Simulation summary

formula; symmetry; case; method; remark; result; expt.
MoP; P6_3/mmc; -; DFT-PBEsol; -; enthalpy of formation -0.3 eV per atom; -
SrCaRuO4; I4mm; -; DFT (LDA); -; "N(E_F) 0.481 states/eV per atom; maximum spin magnetic moment on a single atom 0.000 Bohr magnetons"; -
beta-quartz SiO2; -; +3% biaxial strain parallel to (10-10), zero out-of-plane strain; DFT-PBEsol; doubtful; hole effective mass (harmonic mean over directions) 2.779 m₀; -
ordered Ni2Ge0.5Sn0.5; P-6m2; under 7.5 GPa; WC; -; calculated bandgap energy 0.0 eV; -
27R-SiC; -; +2% [1-100] uniaxial strain, lateral dimensions fixed; MACE-MPA-0 (machine-learned potential); -; "strain energy per atom 5.938 meV per atom; σ (uniaxial, tension positive) 8.955 GPa"; -
AgInO; F-43m; -; DFT-PBE; -; "elastic tensor component C11 106.0 GPa; elastic tensor component C12 58.43 GPa; elastic tensor component C44 -28.53 GPa"; -
ordered CdS0.5Te0.5; P-4m2; -; PET-OMat-S (machine-learned potential); -; "elastic tensor component C44 19.95 GPa; Poisson's ratio (Hill) 0.344; isotropic aggregate V_P 3.490 km/s; S-wave velocity of the polycrystalline material 1.704 km/s; Debye temperature from elastic constants 181.4 K"; -
ZnSe; Fm-3m; -; DFT (LDA); -; mean atomic volume 18 Å³/atom; ZnSe (F-43m): volume = 22.55 Å³/atom (diffraction)
monoclinic ZrO2; -; uniaxial strain ∥ [100]: -1.2%; SevenNet-l3i5 (machine-learned potential); -; "strain energy per atom 0.980 meV per atom; σ (uniaxial, tension positive) -2.091 GPa"; -
S; P3_221; -; GW (G₀W₀@PBE); -; calculated bandgap energy 3.4 eV; S (native sulfur, Fddd): band gap = 2.6 eV (approximate)
WHfGe2Si2; C2; -; DFT-PBE; -; DOS near E_F (about ±0.2 eV) 0.261 states/eV per atom; -
Mg4H7F; Amm2; -1% uniaxial strain along [010]; DFT-PBEsol; without LO-TO splitting; highest optical phonon frequency at Γ 1488 1/cm; -
Cu2NiCo2Ru3; C222; -; revPBE; doubtful: it includes the strain energy of another functional's geometry; enthalpy of formation 0.3 eV per atom; -
GaIn2As2Sb; P3m1; fixed In2GaP2Sb cell; DFT-PBE; -; "average nearest-neighbour interatomic distance 2.590 Å; average distance from the As site to its 4 nearest neighbors 2.591 Å"; -
SnInAg6; Pmm2; biaxially strained by +0.5% in the (100) plane; DFT-PBE; -; mean atomic volume 20 Å³/atom; -
Mo2NbNi; Fm-3m; -; DFT-PBEsol; -; N(E_F) 1.715 states/eV per atom; -
ordered In0.4Ga0.2Al0.4P; Cm; biaxially strained by +0.75% in the (100) plane; GFN1-xTB (tight binding); -; mean atomic volume 24 Å³/atom; -
ZrS2; P-3m1; -; TASK; -; electron effective mass m* 0.64 m₀; -
ordered Sr0.5Ca0.5MgH4; P-3m1; -; DFT (LDA); -; calculated bandgap energy 2.0 eV; -
CaHfH6; C2/m; -; PET-MAD-S 1.6 (machine-learned potential); -; enthalpy of formation -0.4 eV per atom; -
Hf4WSi5; R-3m; -; PW91; -; enthalpy of formation -0.4 eV per atom; -
Ba3ZrSn2O9; P4/mmm; at 6 GPa; rigid-ion Morse (force field); -; mean atomic volume 14 Å³/atom; -
TaScO4; P2_1; -; DFT-PBE; -; average distance from the Sc site to its 7 nearest neighbors 2.182 Å; -
ordered CdS0.6Se0.4; R3m; biaxially strained by +3% in the (0001) plane; revTPSS; -; electron effective mass m* 0.10 m₀; -